Hf4AuSiC2 in #187 by PBEsol (remark: without LO-TO splitting) → highest phonon wavenumber at q = 0 (without LO–TO splitting) 576 cm⁻¹
GaAl2BN4 in I-42m, -2% biaxial strain in the (001) plane by r2SCAN (remark: without LO-TO splitting) → highest phonon wavenumber at q = 0 (without LO–TO splitting) 823 cm⁻¹
CuAl3Sb2Te2 in #115 by r2SCAN → direction-averaged hole mass mh (harmonic mean) 0.286 m0
Na2CaSnCl6 in R3 by PET-OMAD-S (machine-learned potential) (remark: without LO-TO splitting) → highest phonon wavenumber at q = 0 (without LO–TO splitting) 228 cm⁻¹
Ru2Si3 in P-3m1 by r2SCAN → atomic volume 14 Å³/atom; vs experimental value: Ru2Si3 (P-4c2): volume 13.47 Å³/atom (diffraction)
Nb2V3Fe in #166 by PBEsol → lowest optical phonon frequency at Γ (imaginary shown as negative) 145.9 cm⁻¹
ordered NaSe0.5S0.5 in #186 by PET-OMat-S (machine-learned potential) → vt (polycrystal) 2.150 km/s, elastic-constant Debye temperature TD 246.0 K
Y4Te3S4 in #12, +3.6% shear strain between [100] and [010] by r2SCAN → energy relative to the unstrained structure 2.701 meV atom⁻¹, tangential stress 0.857 GPa
NbPt2 in #227 by SG4 → lowest optical phonon frequency at Γ (imaginary shown as negative) -67.26 cm⁻¹
Pd2Cu in #194 by TPSS → electronic density of states near the Fermi level (within about 0.2 eV) 1.064 states/eV per atom
HfAuAl in #216 by WC → CBM effective mass 0.32 m0
hexagonal diamond Si in #194, +2% biaxial strain in the (11-20) plane, other dimensions held by GW (G0W0@r2SCAN) → computed minimum vertical band gap 1.669 eV; vs experimental value: unstrained Si (phase not stated): smallest direct gap 3.4 eV (4.2 K, at the Γ point)
Mg2PdO4 in #65 by MACE-MPA-0 (machine-learned potential) (remark: without LO-TO splitting) → highest phonon wavenumber at q = 0 (without LO–TO splitting) 482 cm⁻¹
HfVCSi in #31, on the lattice of HfTiCSi by r2SCAN → computed VBM–CBM gap 0.0 eV
TaAs2 in #12 by revPBE0 (remark: doubtful) → computed minimum vertical band gap 0.899 eV
ordered CaS0.5Se0.5 in #166, +1.5% biaxial strain in the (0001) plane by WC → atomic volume 24 Å³/atom